Pb4SnS5 [R-3m] (+6.75% shear strain between [11-20] and [1-100]) was studied in vdW-DF2 (remark: doubtful: the gap is so narrow that the bands may be crossed or inverted), where its computed lowest direct band-gap energy E<sub>dir</sub> equals 0.312 eV.
Within GW (G0W0 from PBE), HgBr2 [Cmc21] is found to have a computed lowest direct band-gap energy E<sub>dir</sub> of 3.846 eV. Experimentally, HgBr2 (Cmc21) has a band gap of 3.6 eV (diffuse reflectance).
CaAsP<sub>2</sub> [No. 2] was studied in evGW0@PBEsol, where its computed lowest direct band-gap energy E<sub>dir</sub> equals 1.458 eV.
Within r2SCAN+D3(BJ), ScO<sub>2</sub> [No. 12] (-1.2% biaxial strain in the (001) plane) is found to have a computed lowest direct band-gap energy E<sub>dir</sub> of 4.074 eV.
LuSb₂O₄Cl [P4/mmm, #123] was studied in HSE12, where its computed lowest direct band-gap energy E<sub>dir</sub> equals 2.704 eV.
Within r2SCAN+rVV10, ordered Sb<sub>2</sub>S<sub>0.5</sub>Se<sub>1.5</sub>Te [No. 160] (-3% biaxial strain in the (0001) plane) is found to have a computed lowest direct band-gap energy E<sub>dir</sub> of 0.578 eV.
ordered Hg<sub>0.2</sub>Mg<sub>0.8</sub>S [No. 82] (+1.5% uniaxial strain along [110]) was studied in r²SCAN, where its computed lowest direct band-gap energy E<sub>dir</sub> equals 2.853 eV.
Ga3AlPAs3 [P3m1] (+2% biaxial strain in the (10-10) plane, other dimensions held) was studied in SCAN+rVV10, where its computed lowest direct band-gap energy E<sub>dir</sub> equals 0.842 eV.
Within evGW0@r2SCAN, orpiment (As2S3) [P21/c] is found to have a computed lowest direct band-gap energy E<sub>dir</sub> of 3.199 eV. As measured, As2S3 (phase not stated) has a smallest direct gap of 2.8 eV (single crystal, absorption).
Within HSE, ZnSnSSe [No. 186] is found to have a computed lowest direct band-gap energy E<sub>dir</sub> of 1.438 eV and a median energy of optical transitions of 4.846 eV.
C<sub>18</sub>Br<sub>2</sub>F<sub>10</sub>N<sub>2</sub>S<sub>2</sub> [No. 14] (at 4 GPa) was studied in DFT-LDA, where its computed lowest direct band-gap energy E<sub>dir</sub> equals 1.944 eV.
Within HSE, InTaO<sub>4</sub> [No. 1] is found to have a computed lowest direct band-gap energy E<sub>dir</sub> of 4.607 eV.
ordered Al<sub>1.5</sub>Ga<sub>0.5</sub>Se<sub>3</sub> [No. 8] (+3% biaxial strain in the (001) plane) was studied in HSEsol, where its computed lowest direct band-gap energy E<sub>dir</sub> equals 2.967 eV.
Within GGA-PBEsol, Mg<sub>2</sub>GeO<sub>4</sub> [No. 122] (-3% biaxial strain in the (001) plane) is found to have a computed lowest direct band-gap energy E<sub>dir</sub> of 3.335 eV. In experiments on Mg2GeO4 (spinel, Fd-3m), the optical gap is 5.1 eV (film, spectroscopic ellipsometry).
CsScHgF<sub>6</sub> [No. 149] was studied in r2SCANh, where its computed lowest direct band-gap energy E<sub>dir</sub> equals 4.980 eV.
Within mBEEF, ordered CuIn<sub>0.25</sub>Ga<sub>0.25</sub>Al<sub>0.5</sub>S<sub>2</sub> [No. 38] is found to have a computed lowest direct band-gap energy E<sub>dir</sub> of 1.190 eV.
ordered Al<sub>0.25</sub>Ga<sub>0.75</sub>Te<sub>0.75</sub>Se<sub>0.25</sub> [No. 8] (+1% biaxial strain in the (001) plane, other dimensions held) was studied in PBE0, where its computed lowest direct band-gap energy E<sub>dir</sub> equals 1.982 eV.
Within r²SCAN, ordered MgSn<sub>0.5</sub>Si<sub>0.5</sub>N<sub>2</sub> [No. 82] is found to have a computed lowest direct band-gap energy E<sub>dir</sub> of 2.956 eV.
Within HSE, Pb<sub>4</sub>Sn<sub>3</sub>Se<sub>7</sub> [No. 160] is found to have a computed lowest direct band-gap energy E<sub>dir</sub> of 0.289 eV.
In<sub>2</sub>GaBNP<sub>3</sub> [No. 1] (+2% biaxial strain in the (010) plane) was studied in GLLB-SC, where its computed lowest direct band-gap energy E<sub>dir</sub> equals 0.546 eV.
In<sub>8</sub>N<sub>2</sub>AsP<sub>3</sub>Sb<sub>2</sub> [No. 5] was studied in HSE, where its computed lowest direct band-gap energy E<sub>dir</sub> equals 0.334 eV.
KBaAs [No. 216] was studied in CAM-B3LYP, where its computed lowest direct band-gap energy E<sub>dir</sub> equals 4.561 eV, its G<sub>VRH</sub> equals 13.09 GPa, its VRH Young's modulus equals 33.34 GPa, its c<sub>11</sub> equals 48.02 GPa, its c<sub>12</sub> equals 12.87 GPa and its c<sub>44</sub> equals 10.73 GPa.
Within WC, ordered SrCaSi<sub>0.5</sub>Ge<sub>0.5</sub> [No. 74] (-3% biaxial strain in the (001) plane) (remark: doubtful: the gap is so narrow that the bands may be crossed or inverted) is found to have a computed lowest direct band-gap energy E<sub>dir</sub> of 0.295 eV.
Within evGW0@r2SCAN, ordered Cd<sub>0.4</sub>Hg<sub>0.4</sub>Zn<sub>0.2</sub>Se<sub>0.6</sub>S<sub>0.4</sub> [No. 8] is found to have a computed lowest direct band-gap energy E<sub>dir</sub> of 0.863 eV.
Within HISS, LiLuNiSi [No. 216] is found to have a computed lowest direct band-gap energy E<sub>dir</sub> of 1.299 eV and a directional harmonic mean hole mass ⟨1/m<sub>h</sub>*⟩⁻¹ of 0.231 m_e.
Within AM05, Pb3Zn3Se5Te [P3m1] is found to have a computed lowest direct band-gap energy E<sub>dir</sub> of 0.632 eV.
Ba<sub>5</sub>MgTe<sub>5</sub>S [No. 8] was studied in AM05, where its computed lowest direct band-gap energy E<sub>dir</sub> equals 1.898 eV.
Within mBJ, ordered CsSn<sub>0.5</sub>Ge<sub>0.5</sub>I<sub>3</sub> [No. 160] (+2% uniaxial strain along [11-20], other dimensions held) is found to have a computed lowest direct band-gap energy E<sub>dir</sub> of 0.592 eV. Experimentally, CsSn0.5Ge0.5I3 (alloy, R3m) has a band gap of 1.5 eV (film, optical absorption).
Within r2SCAN+D3(BJ), ordered InTe<sub>0.5</sub>Se<sub>0.5</sub> [No. 156] is found to have a computed lowest direct band-gap energy E<sub>dir</sub> of 0.514 eV.
CuAlS<sub>2</sub> [No. 160] was studied in r2SCAN50, where its computed lowest direct band-gap energy E<sub>dir</sub> equals 5.722 eV and its median energy of optical transitions equals 10.56 eV. When CuAlS2 (chalcopyrite, I-42d) is measured, the band gap is 3.49 eV (300 K, direct, electroreflectance).
Within rev-vdW-DF2, C<sub>10</sub>H<sub>4</sub>Cl<sub>5</sub>NO<sub>2</sub>S [No. 2] (-1% uniaxial strain along [001]) is found to have a computed lowest direct band-gap energy E<sub>dir</sub> of 2.034 eV.
Within HSE, orthorhombic GeSe (-1.5% biaxial strain in the (001) plane) is found to have a computed lowest direct band-gap energy E<sub>dir</sub> of 1.386 eV. Measurements on unstrained GeSe (Pnma) find a smallest direct gap of 1.15 eV (single crystal, room-temperature absorption).